Computed values

Sr2CuO3 (0 0 1) surface (#71), 12.5 Å film; PBEsol+D3(BJ); work function 2.19 eV
InAlTe3 (#8), two-dimensional (2D) nanosheet, 2 layers; PBE+D3(BJ); work function 4.99 eV
WCoSi (1 0 0) surface (#62), 9.0 Å film; DFT (PBEsol); work function 4.89 eV
NiSb2, (100)-oriented slab, about 10 Å thick; DFT (PBE); work function 4.40 eV
Ni2GeSi (P21), (100) surface, 4.7 Å film; revPBE; work function 4.32 eV
TiAl4, (100)-oriented slab, about 11 Å thick ({210} on the underlying cubic axes), with Ag for the outermost Al; r2SCAN meta-GGA; work function 4.43 eV
CoFe (0 1 0) surface (#65), 8.0 Å film; PW91; work function 4.08 eV
ordered PbS0.5Se0.5 (11-20) surface (#166), 6.4 Å film; DFT (PBEsol); work function 4.38 eV
MoTe2 (0 0 1) surface (#205), 13.5 Å film; r2SCAN meta-GGA (remark: doubtful: the cells may differ in a second way, such as a distortion that only some of them made, so their differences needn't come from the stated change); work function 4.82 eV; vs measured: MoTe2 (2H, P63/mmc): work function = 4.8 eV ((001) face, 300 K, photoelectron spectroscopy)
face-centered cubic Pd (1 1 1) surface, 11.2 Å film; DFT (PBEsol); work function 5.35 eV; vs measured: work function = 5.55 eV ((111) face)
PtNi2, (001)-oriented slab, about 12 Å thick ({110} on the underlying cubic axes), with Cu for the outermost Ni; r2SCAN meta-GGA; work function 4.43 eV
AuCuSn2 (11-20) surface (#164), 4.3 Å film; DFT-LDA; work function 4.55 eV
Ga3AsSb2 (1 0 0) surface (#119), 6.3 Å film; DFT (PBEsol) (remark: doubtful); work function 4.61 eV
eta-AuSn4 (0 0 1) surface (#68), 10.0 Å film; DFT (PBE); work function 4.29 eV
Li2AgPb (F-43m), (110) surface, 4.7 Å film; DFT-LDA; work function 4.01 eV
IrNi2Cu (Pmmm), (110) surface, 8.5 Å film; DFT (PBE); work function 5.15 eV
RuPdSi4 (11-20) surface (#166), 6.1 Å film; r2SCAN meta-GGA; work function 4.72 eV
C, F at a substitutional site in a sheet, 1 in 32; DFT (PBE); work function 4.81 eV
PtNiSi2 (0 1 0) surface (#26), 5.9 Å film; r2SCAN meta-GGA; work function 4.77 eV
HfZr2CN2 (10-10) surface (#164), 5.6 Å film; DFT (PBE); work function 3.63 eV
CrB-type CaSi (0 0 1) surface, 11.7 Å film; optB88-vdW; work function 3.64 eV
WMoN2 (Imm2), (100) surface, 5.7 Å film; DFT (PBEsol); work function 4.50 eV
LiSc (1 0 0) surface (#129), 4.8 Å film; DFT (PBEsol); work function 2.97 eV
ZrTaCN (11-20) surface (#160), 8.0 Å film; MS2; work function 3.34 eV
MnNiTe2 (#160), two-dimensional (2D) nanosheet, 2 layers; rev-vdW-DF2 (remark: doubtful); work function 4.51 eV
Sc2PtZn (Fm-3m), (110) surface, 4.6 Å film; DFT (PBE); work function 3.59 eV
L10 PtZn (P4/mmm), (110) surface, 8.1 Å film; DFT (PBE); work function 4.71 eV
LiAl, (110) film, about 11 Å thick, with Zn for the outermost Li; DFT (PBEsol); work function 4.31 eV
Cu4Al (10-11) surface (#166), 9.2 Å film; PBE+D2; work function 4.25 eV
WSTe (#186), two-dimensional (2D) nanosheet, 3 layers; DFT (PBE) (remark: doubtful); work function 3.00 eV
Ni3In2Bi2 (C2/m), (001) surface, 5.2 Å film; r2SCAN+SOC; work function 4.22 eV
MnBi (10-10) surface (#194), 7.3 Å film; DFT (PBEsol); work function 4.43 eV